compound  space group  theory  remark  result  observed
orthorhombic thulium nickel silicide TmNiSi<sub>2</sub>  Cmcm  PBE  4f moments left out  magnetization M 0.0 μB/atom  -
rhombohedral cadmium metagermanate (CdGeO<sub>3</sub>)  R32  r2SCAN  -  magnetization M 0.0 μB/atom  -
rhombohedral B<sub>3</sub>GeNa  R-3m  a fit to the RPA's screening (on r2SCAN's bands)  -  range-separation parameter μ 1.28 Å⁻¹  -
MnFe2O4  Imma  HSE06  -  volume per atom 11 A^3/atom  MnFe2O4 (Fd-3m): volume 10.96 Å³/atom (diffraction)
monoclinic calcium ruthenium technetium oxide Ca<sub>2</sub>RuTcO<sub>6</sub>  P2<sub>1</sub>/c  r2SCAN  -  largest site-resolved magnetic moment 1.49 μB; volume magnetization μ<sub>0M</sub> 0.00 T; magnitude of the spin polarization at the Fermi level 0.0 %; energetic preference for ferromagnetism over the lowest-lying alternative ordering -89 meV per magnetic atom  -
monoclinic B<sub>2</sub>KO<sub>6</sub>P  P2<sub>1</sub>  r2SCAN  -  calculated band-gap energy 6.9 eV  -
tetragonal antimony sulfoiodide (SbSI)  I-4  HSE06  -  calculated smallest direct gap 2.22 eV  SbSI (phase not stated): smallest direct gap 2.03 eV (thermoabsorption)
trigonal lithium manganese molybdenum fluoride LiMnMoF<sub>6</sub>  P-31c  r2SCAN  -  magnetization M 0.2 μB/atom  -
tetragonal Mg-Ta-Ir-Pt compound Mg<sub>2</sub>Ta<sub>2</sub>Ir<sub>3</sub>Pt  P4<sub>2</sub>/mcm  PBE  -  density ρ 15.49 g/cm3; E<sub>hull</sub> (compound itself excluded from the hull) 54 meV per atom; atomisation energy per atom 6.45 eV/atom; density of states at the Fermi energy 0.33 per eV per atom  -
c-sodium tetraselenophosphate  -  r2SCAN  -  density ρ 3.54 g/cm3; E<sub>hull</sub> (compound itself excluded from the hull) -21 meV per atom; atomisation energy per atom 3.00 eV/atom  -
orthorhombic silver barium titanium sulfide Ag<sub>2</sub>BaTiS<sub>4</sub>  Fddd  PBE  -  density ρ 4.55 g/cm3; E<sub>hull</sub> (compound itself excluded from the hull) -6 meV per atom; atomisation energy per atom 4.14 eV/atom  -
monoclinic Cl<sub>8</sub>Nb<sub>4</sub>O<sub>5</sub>  C2  HSE06  -  calculated band-gap energy 1.8 eV  -
EuNiGaAl3  Cmcm  r2SCAN  -  density ρ 5.68 g/cm3; E<sub>hull</sub> (compound itself excluded from the hull) 36 meV per atom; atomisation energy per atom 3.93 eV/atom; density of states at the Fermi energy 0.36 per eV per atom  -
rhombohedral lithium gold chloride LiAuCl<sub>2</sub>  R-3m  r2SCAN  -  magnetization M 0.0 μB/atom  -
EuRhAs  I41md  r2SCAN  -  volume per atom 22 A^3/atom  -
wolframite-type nickel molybdate  -  r2SCAN  -  density ρ 5.77 g/cm3; E<sub>hull</sub> (compound itself excluded from the hull) -69 meV per atom; atomisation energy per atom 5.45 eV/atom  -